Calculated properties

In experiments on ScAu (Pm-3m), the volume is 19.14 Å³/atom (diffraction). With GGA-PBEsol, we obtain for CsCl-type ScAu a volume per atom of 18.9 Å3/atom.
With vdW-DF3-opt2, we obtain for Cs2NaBiCl6 (Fm-3m) a formation energy of -1.81 eV atom⁻¹.
With revTPSS, we obtain for MnSiO3 (P21/c) an isotropic shear modulus of 41.9 GPa, a polycrystalline Young's modulus E of 108 GPa, a Poisson's ratio of a randomly oriented polycrystal of 0.288, an elastic constant C11 of 126 GPa, an elastic constant C12 of 57.2 GPa and an elastic constant C13 of 56.9 GPa.
Experimentally, Sr5Nb4O15 (P-3c1) has an optical gap of 4.04 eV (at an unstated temperature, from the onset of diffuse reflectance, on a powder). With HSE, we obtain for Sr5Nb4O15 (P-3c1) a calculated minimum direct energy gap of 4.50 eV.
Calculations on Be4Si2O7(OH)2 (Cmc21) with optB88-vdW yield an elastic constant C33 of 230 GPa, an elastic constant C44 of 92.3 GPa and an elastic constant C66 of 61.4 GPa.
As measured, MgWO4 (P2/c) has a formation enthalpy of -345.2 kcal/mol (298 K). Calculations on wolframite-type MgWO4 (P2/c) with PBE+U yield a formation energy of -2.56 eV atom⁻¹.
Calculations on rhombohedral PrAlO3 with HSE yield an isotropic shear modulus of 125 GPa, a polycrystalline Young's modulus E of 311 GPa, a Poisson's ratio of a randomly oriented polycrystal of 0.246, an elastic constant C11 of 371 GPa, an elastic constant C12 of 136 GPa and an elastic constant C13 of 98.4 GPa.
As measured, TiAl (γ, P4/mmm) has a shear modulus of 75.7 GPa (298 K), a Young's modulus of 170 GPa (298 K, approximate) and a Poisson's ratio of 0.238. With GGA-PBEsol, we obtain for gamma-TiAl an isotropic shear modulus of 71.8 GPa, a polycrystalline Young's modulus E of 180 GPa, a Poisson's ratio of a randomly oriented polycrystal of 0.253, an elastic constant C11 of 211 GPa, an elastic constant C12 of 62.5 GPa and an elastic constant C13 of 92.2 GPa.
Calculations on Ag3PO4 (P-43n) (on the r2SCAN structure) with HSE06 with spin-orbit coupling yield a calculated VBM–CBM gap of 1.76 eV.
Calculations on infinite-layer LaNiO2 with r2SCAN+rVV10 yield a formation energy of -2.51 eV atom⁻¹.
Calculations on DyCuGe (P63mc) with PBE+D3 yield a longitudinal sound speed cl of 4.54 km s⁻¹, a transverse sound velocity of 2.69 km s⁻¹ and a Debye temp. of 335 K.
Measurements on CaTiO3 (Pnma) find a volume of 11.18 Å³/atom (298 K, diffraction). With r2SCAN+rVV10, we obtain for cubic CaTiO3 (Pm-3m) a volume per atom of 11.4 Å3/atom.
When Mn2B (I4/mcm) is measured, the formation enthalpy is -91.6 kJ/mol (tetragonal, 298 K). With rVV10, we obtain for tetragonal Mn2B (I4/mcm) a formation energy of -0.40 eV atom⁻¹.
When Cd4P2I3 (Pbca) is measured, a = 12.654, b = 12.89, c = 12.725 Å (diffraction, on the paper's own axes). With RPBE, we obtain for Cd4P2I3 (Pbca) a lattice parameter a of 13.012 angstrom, a unit cell dimension b of 13.515 angstrom and a cell parameter along the c axis of 13.158 angstrom.
Calculations on Cr2(SO4)3 (R-3) with HSE06+D3 (remark: D3 may have made this false) yield a calculated VBM–CBM gap of 4.90 eV.
Experimentally, WC (P-6m2) has a C33 of 972 GPa (single crystal, ultrasonic pulse-echo) and a C44 of 328 GPa (single crystal). With r²SCAN, we obtain for hexagonal WC an elastic constant C33 of 998 GPa, an elastic constant C44 of 315 GPa and an elastic constant C66 of 247 GPa.